As₃SbSn₂Zn₂ (20-1) surface (space group C2)
functional: r²SCAN+rVV10
remark: may be polar
surface energy: 0.83 J/m²

AlF₅Rb₂ (space group P4/mmm)
functional: rev-vdW-DF2
energy of formation: -3.36 eV per atom

CrHoO₆Te (space group P-31c)
functional: r²SCAN+U
bulk modulus: 168 GPa

Li₂O₉Ti₄ (space group P-3c1)
functional: r²SCANh, of the electrons alone, at long wavelengths
birefringence: 0.115
refractive index: 2.242

AgInMg₂Se₄ (space group I-42m)
functional: r²SCAN+rVV10
volume: 26.8 Å³ per atom

Ir3Ge7 (space group Im-3m)
functional: r²SCAN
bulk modulus: 163 GPa

La₂O₇Sn₂ (space group Fd-3m)
functional: r²SCAN
lattice thermal conductivity in r2SCAN at 300 K in the best direction: 7.23 W/(m K)

Ba2VO4 (space group P21/c)
functional: r²SCAN+U, with HSE06's ε∞
highest vibration at Γ, with the longitudinal shift: 802 cm⁻¹
largest principal refractive index: 1.94

Ba₅O₆Sr (space group C2/m)
functional: r²SCAN
energy of formation: -2.78 eV per atom

Nb₂Pd₉Zr (106) surface (space group I4/mmm)
functional: r²SCAN
work function: 4.09 eV

O₁₂Y₆Zr (space group R-3)
functional: r²SCAN+rVV10
volume: 13.7 Å³ per atom

Ag₄Sb₂Sr (space group R-3m)
functional: r²SCAN+rVV10
bulk modulus: 61 GPa

CdGaSbTe (space group R3m), gap: HSE06, wavelength: 589, thickness: 500
functional: r²SCAN with independent particles and HSE06's gap, at long wavelengths
long-wave refractive index by independent particles: 3.36
long-wave birefringence by independent particles: 0.185

Ag₂O₁₁Ta₄ (space group R-3c)
functional: MPB, on r²SCAN with the gap of HSE06
shortest wavelength at which a waveguide's dispersion is anomalous: 637 nm

MgHg2CdTe4 (space group I-42m)
functional: Boltzmann equation in r²SCAN
share of the lattice thermal conductivity that is tunnelling between modes at 300 K by the Boltzmann equation in r2SCAN: 10.36 %
ratio of the best direction's lattice thermal conductivity to the worst's at 300 K by the Boltzmann equation in r2SCAN: 1.43
lattice thermal conductivity in its worst direction at 300 K by the Boltzmann equation in r2SCAN: 0.62 W/(m K)
mean width of the phonons, as a share of their frequency, at 300 K by the Boltzmann equation in r2SCAN: 5.26 %
mean lattice thermal conductivity at 300 K by the Boltzmann equation in r2SCAN: 0.79 W/(m K)
mean lattice thermal conductivity in r2SCAN at 300 K in grains of 20 nm: 0.409 W/(m K)

O₆PdSr₄ (space group R-3c)
functional: r²SCAN
energy of formation: -2.45 eV per atom

Bi₂Li₃Sc (0001) surface (space group P-3m1)
functional: r²SCAN
surface energy: 0.45 J/m²

LiPt₇ (211) surface (space group Fm-3m)
functional: r²SCAN
surface energy: 1.94 J/m²

Cu₂RhZr (space group Pmmn)
functional: r²SCAN+rVV10, from the Fermi surface
mean plasma frequency: 4.06 eV

ilmenite-type MnO₃Sn (space group R-3)
functional: r²SCAN+U
density: 6.08 g/cm³
energy above competing phases: 1 meV/atom

OV₈ (space group C2/m), temperature: 300, grain: 20
functional: Boltzmann equation in r²SCAN+rVV10
mean width of the phonons, as a share of their frequency, at 300 K by the Boltzmann equation in r2SCAN: 0.50 %
share of the lattice thermal conductivity that is tunnelling between modes at 300 K by the Boltzmann equation in r2SCAN: 0.00 %

Ag₂LaSb₂ (110) surface (space group P4/nmm)
functional: r²SCAN+rVV10
work function: 3.80 eV

Mg₇Sn (space group P-6m2)
functional: r²SCAN
volume: 22.5 Å³ per atom

PbSc₂Te₄ (space group P2/m)
functional: r²SCAN
density: 5.82 g/cm³
energy above competing phases: 33 meV/atom
cohesive energy: 3.99 eV/atom

AlHf₂ (space group I4/mcm)
functional: r²SCAN
energy of formation: -0.31 eV per atom

Nd3AlTe6 (space group Cmc21)
functional: HSE06+D3
density: 6.28 g/cm³
energy above competing phases: 52 meV/atom

Fe₂SiTi (space group Fm-3m)
functional: r²SCAN+rVV10
computed Kane energy of the transition across the least direct gap: 1.05 eV

BaCoF₆K (space group F-43m)
functional: r²SCAN+U
volume: 14.3 Å³ per atom

BaFGeIn (space group P3m1), temperature: 300, grain: 20
functional: r²SCAN
lattice thermal conductivity along c at 300 K by the Boltzmann equation in r2SCAN: 0.99 W/(m K)

Bi3SbO7 (space group P-1)
functional: G0W0 with the Bethe-Salpeter equation (from r²SCAN)
energy of the lowest direct exciton by G0W0 and the Bethe-Salpeter equation: 3.63 eV
computed binding energy of the exciton that the optical gap counts: 0.32 eV

CdMg₂Se₂Te (space group Cmc2₁)
functional: r²SCAN+rVV10
lattice thermal conductivity in its best direction at 300 K by the Boltzmann equation in r2SCAN: 5.03 W/(m K)

BaRe₂O₈·H₂O (space group P-1)
functional: r²SCANh
volume: 15.0 Å³ per atom
experiment: volume = 15.02 Å³/atom (292 K, diffraction)